With LAK, we obtain for ordered Sn₀.₀₆₂₅Si₀.₄₃₇₅Ge₀.₅ (space group P4̄m2, No. 115) (P = 4 GPa) a theoretical minimum direct band gap of 0.777 eV.
Calculations on Cu2ScAlO4 (space group P-3m1) with WC yield a theoretical minimum direct band gap of 2.228 eV.
With GLLB-SC, we obtain for ZrSi₂O₆ (space group C222, No. 21) (-4.5% isotropic strain within the (100) plane) a theoretical minimum direct band gap of 9.307 eV.
Calculations on alpha-KHF2 (space group I4/mcm) (+1.5% uniaxial strain along [100]) with HSE06@PBE yield a theoretical minimum direct band gap of 9.094 eV.
With LDA, we obtain for galena (PbS) (space group Fm-3m) (remark: doubtful: the gap is so narrow that the bands may be crossed or inverted) a theoretical minimum direct band gap of 0.075 eV. In experiments on it, the smallest direct gap is 0.41 eV (rocksalt, 300 K).
Calculations on ordered Ga₀.₅Al₀.₅N (space group P3m1, No. 156) with PBE0 yield a theoretical minimum direct band gap of 4.665 eV.
With HSE06@PBE, we obtain for BaPbSn₂O₆ (space group I4̄2m, No. 121) a theoretical minimum direct band gap of 2.655 eV.
With PBEsol0, we obtain for Ge₁₃Si (space group R3m, No. 160) ((101̄0) in-plane biaxial strain of +3%, no out-of-plane cell relaxation) a theoretical minimum direct band gap of 0.701 eV.
Calculations on Ag2CO3 (space group P21/m) (+4.5% biaxial strain in the (100) plane) with HSE06@PBE yield a theoretical minimum direct band gap of 2.473 eV.
With HSE06@PBE, we obtain for In₃GaTeSe₃ (space group Cm, No. 8) (uniaxial strain ∥ [001]: +2%) a theoretical minimum direct band gap of 0.697 eV.
Calculations on LiAgIn2S4 (space group I-4) with PBE0@PBE yield a theoretical minimum direct band gap of 3.035 eV.
With GGA-PBEsol, we obtain for YInGa₂Al₂P₆ (space group Cm, No. 8) (-1.6% isotropic strain within the (010) plane) a theoretical minimum direct band gap of 1.216 eV.
With mBJ, we obtain for Zn₄InGaO₇ (space group P6₃/mmc, No. 194) a theoretical minimum direct band gap of 2.658 eV.
With GW (G0W0@PBE), we obtain for MgSiN₂ (space group R3m, No. 160) a theoretical minimum direct band gap of 3.388 eV. In the lab, MgSiN2 (Pna21) shows a smallest direct gap of 6.35 eV (film, optical transmittance).
With rVV10, we obtain for Ta₂O₅ (space group Cmmm, No. 65) (-1% isotropic strain within the (100) plane) a theoretical minimum direct band gap of 2.843 eV. When unstrained Ta2O5 (Amm2) is measured, the band gap is 4.0 eV (powder, diffuse reflectance).
Calculations on β-HgS (space group F4̄3m, No. 216) (at the lattice parameters of CdS) with HSE yield a theoretical minimum direct band gap of 0.476 eV. When HgS (F-43m) is measured, the optical gap is 0.54 eV (film, absorption edge from transmission and reflection).
With GGA-PBE, we obtain for Sn₂GeSeTe₂ (space group P3m1, No. 156) a theoretical minimum direct band gap of 0.387 eV.
Calculations on MgBrI (space group P3m1) with GGA-PBE yield a theoretical minimum direct band gap of 3.217 eV.
Calculations on ZrMo₂O₈ (space group P3̄m1, No. 164) ((0001) in-plane biaxial strain of +1.5%, no out-of-plane cell relaxation) with GGA-PBEsol yield a theoretical minimum direct band gap of 2.850 eV.
With GGA-PBE, we obtain for GaAl₂N₃ (space group P3m1, No. 156) (+1% isotropic strain within the (0001) plane) a theoretical minimum direct band gap of 2.740 eV. Experiment gives GaAl2N3 (alloy, P63mc) a band gap of 4.87 eV (film, optical transmittance and reflectance).
Calculations on RbNaS (space group P4/nmm, No. 129) with HSE06+D3(BJ) yield a theoretical minimum direct band gap of 3.572 eV.
With GW (G0W0@PBE), we obtain for YScSi₂O₇ (space group C2, No. 5) (+1.6% isotropic strain within the (100) plane) a theoretical minimum direct band gap of 7.776 eV.
With PBE0@PBE, we obtain for NaH₂PO₃Te (space group Cm, No. 8) a theoretical minimum direct band gap of 4.726 eV.
With HSE, we obtain for a nanosheet of WMoS₂Se₂ (biaxial in-plane strain ε = +1.6%) a theoretical minimum direct band gap of 2.057 eV.